Simulation summary

Within HSE06@PBE, 3R-WS2 (under 1.5 GPa) is found to have a calculated band gap Eg of 1.23 eV. Experiment gives WS2 (3R, R3m) at ambient pressure an optical gap of 2.07 eV.

8H-ZnS (under 2 GPa) was studied in HSE06@PBE, where its calculated band gap Eg equals 3.55 eV. In experiments on ZnS (8H, P63mc) at ambient pressure, the band gap is 3.83 eV.

Ba8Sb4OH2 (space group I4/mmm) was studied in vdW-DF, where its calculated band gap Eg equals 0.92 eV.

Within PBE0@PBE, B1 AgCl (+1.5% (110) biaxial strain) is found to have a calculated band gap Eg of 2.99 eV. In the lab, unstrained AgCl (Fm-3m) shows a band gap of 3.3 eV (approximate).

Within revPBE+D3(BJ), AuSb2 (space group Fm-3m) is found to have a calculated band gap Eg of 0.00 eV. In experiments on AuSb2 (C2), the band gap is 0 eV (a metal, no gap).

K2Li2AsBr (space group R3m) was studied in DFT-r2SCAN, where its calculated band gap Eg equals 0.68 eV.

CsAu3Se2 (space group P-3m1) (-2.25% (10-10) biaxial strain) was studied in DFT-PBEsol (remark: doubtful: the k-points may have missed a band edge, or a crossing of bands), where its calculated band gap Eg equals 1.32 eV.

B2 WMo (space group Pm-3m) was studied in PW91, where its calculated band gap Eg equals 0.00 eV.

Within WC, wurtzite GaN is found to have a calculated band gap Eg of 1.87 eV. When it is measured, the band gap is 3.4 eV (wurtzite, optical).

Within PBE+D3(BJ), WMo2VS8 (space group Pmm2) (+3% (001) biaxial strain) is found to have a calculated band gap Eg of 0.00 eV.

Ba2RuNbO6 (space group P4/mmm) (under uniaxial strain of +3% in the [110] direction, other dimensions fixed) was studied in DFT-r2SCAN, where its calculated band gap Eg equals 0.00 eV.

Within DFT-PBEsol, GaGe2SbSe5 (space group P3m1) (remark: doubtful: the gap is so narrow that the bands may be crossed or inverted) is found to have a calculated band gap Eg of 0.05 eV.

skutterudite CoAs3 (space group Im-3) (sheared by +3% between the [001] and [110] axes) was studied in DFT-PBE, where its calculated band gap Eg equals 0.00 eV. As measured, unstrained CoAs3 (skutterudite, Im-3) has a band gap of 0.18 eV (polycrystal, hot-pressed, thermal gap from resistivity).

Within DFT-HSE06, matlockite-type SrFCl (space group P4/nmm) is found to have a calculated band gap Eg of 7.38 eV.

Within optB86b-vdW, GeScSbS4 (space group R3m) is found to have a calculated band gap Eg of 0.36 eV.

Within LAK, CsLaZr2Se6 (space group P-6m2) is found to have a calculated band gap Eg of 0.00 eV.

SnGeSi2O8 (space group Pm) (-2.25% (100) biaxial strain) was studied in DFT-PBEsol, where its calculated band gap Eg equals 2.60 eV.

Na3Sb (space group Pmm2) (cell parameters taken from Ag3Sb) was studied in AM05, where its calculated band gap Eg equals 0.00 eV. In experiments on Na3Sb (hexagonal, P63/mmc), the band gap is 1.1 eV (n-type photocathode).

Within revTPSS, a sheet of ZrSSe is found to have a calculated band gap Eg of 0.73 eV.

Within HSE06@PBE, Ge5SiN8 (space group F-43m) (+1.5% uniaxial strain along [001], other dimensions held) is found to have a calculated band gap Eg of 2.89 eV.

Cs2Pb2Cl3Br3 (space group Pmm2) was studied in HSE06@PBE, where its calculated band gap Eg equals 2.40 eV. In the lab, CsPbBr1.5Cl1.5 (alloy, Pnma) shows a band gap of 2.72 eV.

Within GLLB-SC, YGe2SbTe5 (space group P3m1) (+0.75% (0001) biaxial strain) is found to have a calculated band gap Eg of 0.84 eV.

TiNbO4 (space group I-4m2) (+1.6% uniaxial strain along [110], other dimensions held) was studied in DFT-PBEsol, where its calculated band gap Eg equals 0.00 eV.

Within DFT-PBEsol, a 2D slab of WNbS2Te2 is found to have a calculated band gap Eg of 0.00 eV.

NaCuHg (space group P-6m2) was studied in RPBE (remark: doubtful: it relaxed to a cell whose proportions differ from the given one's by over 8%), where its calculated band gap Eg equals 0.00 eV.

wurtzite AlN (space group P6_3mc) was studied in PBEsol+D3, where its calculated band gap Eg equals 4.29 eV. When it is measured, the band gap is 5.9 eV.

SrHfO3 (space group Cmcm) was studied in HSE06@PBE, where its calculated band gap Eg equals 5.73 eV. As measured, SrHfO3 (cubic perovskite, Pm-3m) has a band gap of 6.1 eV.

Within DFT-PBE, PtPdGeSi (space group P4mm) is found to have a calculated band gap Eg of 0.00 eV.

Rb2ClBr (space group P4/mmm) was studied in DFT-PBEsol, where its calculated band gap Eg equals 3.92 eV.

Sr3Zr2PbO9 (space group P4/mmm) was studied in HSE06@PBE, where its calculated band gap Eg equals 2.38 eV.

Within DFT-HSE06, NaPF6 (space group Fm-3m) is found to have a calculated band gap Eg of 9.64 eV.

WMoN2 (space group Pmm2) ((010)-plane biaxial strain: +2%, cell clamped out of plane) was studied in DFT-PBE, where its calculated band gap Eg equals 0.00 eV.